Computed values

GLLB-SC gives hexagonal ZnSe in P6_3mc (same cell size and shape as ZnS) a calculated minimum vertical band gap of 3.237 eV. In experiments on unstrained ZnSe (F-43m), the band gap is 2.8 eV (0 K).
PBEsol gives cubic SnSi3Ge4 in P-43m (biaxial ε∥ = -2%, (001) plane) an atomic volume of 22.3 Å³/atom.
PBEsol gives BaZrO2 in R3m (-1% uniaxial strain along [0001]) (remark: doubtful) a density of states within about 0.2 eV of the Fermi energy of 0.296 states/eV per atom.
PBEsol predicts that tetragonal MnPt3 in P4/mmm (remark: not the ground state) has an atomic volume of 14.6 Å³/atom. When MnPt3 (Pm-3m) is measured, the volume is 14.83 Å³/atom (diffraction).
PBEsol predicts that FePtNi2 in Pmma (+1.5% biaxial strain in the (100) plane) has an atomic volume of 12.2 Å³/atom.
r²SCAN predicts that hexagonal Co6ZrSiGe5 in P6mm (pressure: 10 GPa) has a density of states within about 0.4 eV of the Fermi energy of 0.528 states/eV per atom.
optB88-vdW predicts that tetragonal Sr2ZrRuO6 in I4/m (+2.4% strain along the [001] axis, no transverse cell relaxation) has a density of states within about 0.2 eV of the Fermi energy of 0.280 states/eV per atom, an electron spin polarization in an energy window around EF of -96.02 % and a largest on-site spin moment of 1.399 μ_B.
PBE gives CdZn3O4 in Pm a heat of formation of -1.29 eV per atom.